Calculated properties

Sn2Ta2O7 in C2/m was studied in LDA, where its CBM effective mass equals 1.36 m_e.
Within HSE12, Al4BP5 in R3m is found to have a theoretical VBM–CBM gap of 2.17 eV.
AgCuIn2S4 in I-42m was studied in GGA-PBEsol, where its heat of formation equals -0.47 eV per atom.
Within MVS, V6GaPt in Pm-3 is found to have a density of states within about 0.2 eV of the Fermi energy of 1.191 states/eV per atom.
In experiments on unstrained C4H10N2O4 (P212121), the volume is 8.11 Å³/atom (diffraction). C4H10N2O4 in P212121 (-1.5% biaxial strain in the (001) plane) was studied in HSE06+D3, where its mean atomic volume equals 7.7 Å³ per atom.
Within HSE06+D3(BJ), C5H4Br2OS2 in C2/c (external pressure of 1 GPa) (remark: doubtful: the result may have an error that comes from the set-up or the analysis) is found to have a CBM effective mass of 1.57 m_e.
Within r²SCAN, Nb2TiCrN4 in Imma is found to have a density of states within about 0.4 eV of the Fermi energy of 0.461 states/eV per atom, a spin polarisation in the vicinity of the Fermi level of 15.52 % and a maximum site-projected spin moment of 2.627 Bohr magnetons.
When unstrained GaN (2H, P63mc) is measured, the band gap is 3.4 eV. Within HSE, rock salt GaN in Fm-3m (-1.5% isotropic strain within the (110) plane) is found to have a theoretical minimum vertical band gap of 4.364 eV, a strain energy of 7.850 meV/atom and a direction-averaged in-plane stress σip (positive for tension) of -9.198 GPa.
Within PET-OMat-S (machine-learned potential), Pb4MgS2Se3 in R-3m is found to have a bulk modulus of 50 GPa.
Co4Ga3Sn in P4/mmm (-1.5% uniaxial strain along [100]) was studied in PET-OMAD-S (machine-learned potential), where its mean atomic volume equals 12.2 Å³ per atom.
Pd2Pt2Ni7 in C2/m was studied in PET-OMat-S (machine-learned potential), where its heat of formation equals -0.03 eV per atom.
Within sX-LDA, AgAlSe2O8 in C2/m (at 6 GPa) is found to have a theoretical VBM–CBM gap of 4.46 eV.
Within r²SCAN, Zr6CuSn in Pm-3 is found to have a mean atomic volume of 21.2 Å³ per atom.
CsCl-type CoSi in Pm-3m (non-spin-polarized) was studied in rVV10, where its mean atomic volume equals 10.8 Å³ per atom.
Within r²SCAN, Ge6SSe4Te in Cm (external pressure of 4.5 GPa) is found to have a cell length a of 20.10 angstrom, a lattice parameter b of 3.892 angstrom, a unit-cell edge length c of 7.018 angstrom, a mass density of 5.836 g/cm3 and an average nearest-neighbor distance of 2.581 angstrom.
Within r²SCAN, Ag2AuCu5 in Immm is found to have a density of states within about 0.4 eV of the Fermi energy of 0.258 states/eV per atom and an energy relative to the Cmmm ordering of -9.948 meV/atom.
Within HSE, Ga2F3 in C2/m (at 16 GPa) is found to have a theoretical minimum vertical band gap of 3.500 eV.
LiPt3 in Pm-3m was studied in OFR2, where its density of states within about 0.2 eV of the Fermi energy equals 0.562 states/eV per atom.
Within GGA-PBEsol, AuAlS2 in P42/m (remark: doubtful: it relaxed to a cell whose proportions differ from the given one's by over 8%) is found to have an elastic Debye temperature θD of 144.8 K.
Within optB88-vdW, Co5Ga3 in Cmmm is found to have a theoretical VBM–CBM gap of 0.00 eV.
Within HSE, Ru2As2TeSe in P-1 (external pressure of 2 GPa) is found to have a maximum first-shell bond length around ruthenium of 2.879 angstrom and a change in cell volume of -1.313 %.
Within r²SCAN, TaO3 in Pm-3m is found to have a mean atomic volume of 15.1 Å³ per atom.
C2H6Cl2SO in P21 (at 6 GPa) was studied in HSE06+BSE, where its binding energy E_bind of the lowest momentum-direct exciton equals 1.748 eV and its E_opt (first bright exciton) equals 2.955 eV.
TaC in P-62m was studied in LAK, where its density of states within about 0.2 eV of the Fermi energy equals 0.481 states/eV per atom.